PBEsol gives NbMoSi4 [P4/mmm] (remark: without LO-TO splitting) a maximum zone-center phonon frequency (no LO-TO splitting) of 401 cm⁻¹.
GFN1-xTB (tight binding) gives GeSi$_{5}$ [P3m1] (at 0.5 GPa) an average volume per atom of 22 Å³/atom.
r²SCAN predicts that HgMg$_{3}$Se$_{4}$ [P$\bar{4}$3m] has an average volume per atom of 27 Å³/atom.
r²SCAN predicts that Sc4SiO8 [C2/m] has an average volume per atom of 11 Å³/atom.
r²SCAN predicts that V$_{3}$Zn$_{6}$AlGa$_{2}$ [C2/m] has a ρ$_{calc}$ of 7.185 g/cc, a mean NN distance of 2.648 Å, a lattice parameter a of 9.400 Å, a cell length b of 5.316 Å, a c of 6.584 Å and a β (conventional cell) of 91.67 deg.
LDA+SOC predicts that trigonal BaSi$_{2}$ [P$\bar{3}$m1] (-0.8% uniaxial strain along [11-20]) has a density of states N(E) averaged over approximately E$_{F}$ ± 0.2 eV of 0.329 states/eV per atom and an average Fermi velocity of 5.789 10⁵ m/s.
HISS predicts that LiMnCl$_{6}$ [C2/m] (on the lattice of LiTcCl6) has a calculated band gap of 1.3 eV.
rMS-RPBEl predicts that Sr$_{2}$Au [I4/mmm] (remark: doubtful) has a density of states N(E) averaged over approximately E$_{F}$ ± 0.2 eV of 0.834 states/eV per atom.
r²SCAN predicts that In2Al2N3As [Cm] (remark: without LO-TO splitting) has a maximum zone-center phonon frequency (no LO-TO splitting) of 677 cm⁻¹.
PBEsol predicts that Na$_{3}$BiS$_{4}$ [I$\bar{4}$3m] has a calculated minimum direct band gap of 0.609 eV.
PET-MAD-S 1.6 (machine-learned potential) predicts that SnGe2Si2 [Imm2] has a G$_{VRH}$ of 37.98 GPa, a VRH Young's modulus of 95.71 GPa, a ν$_{H}$ of 0.260, a Vickers hardness H$_{V}$ from an empirical formula of 5.735 GPa, an aggregate compressional wave velocity V$_{P}$ of 5.140 km s⁻¹ and a speed of sound (shear waves, polycrystal) of 2.927 km s⁻¹.
PBEsol gives RbPtO$_{6}$Cl [P312] (-0.5% uniaxial strain along [0001]) an average volume per atom of 14 Å³/atom.
PBEsol predicts that hexagonal Ga$_{2}$S$_{3}$ (+1% biaxial strain in the (0001) plane) (remark: without LO-TO splitting) has a maximum zone-center phonon frequency (no LO-TO splitting) of 392 cm⁻¹. Experimentally, unstrained Ga2S3 (Cc) has a highest zone-centre phonon of 411 cm⁻¹ (powder, infrared spectroscopy).
rVV10 predicts that InSbSeTe$_{2}$ [C2/m] (+2% uniaxial strain along [010]) has a distance from Se to its farthest first-shell neighbor of 3.274 Å and an average strain perpendicular to the loading direction of -0.749 %.
HSE06 predicts that Rb$_{2}$SF$_{4}$Cl$_{2}$ [I4/m] has a calculated band gap of 3.1 eV.
PET-OMAD-S (machine-learned potential) gives Li5NBr2 [Immm] an E$_{form}$ of -1.1 eV atom⁻¹.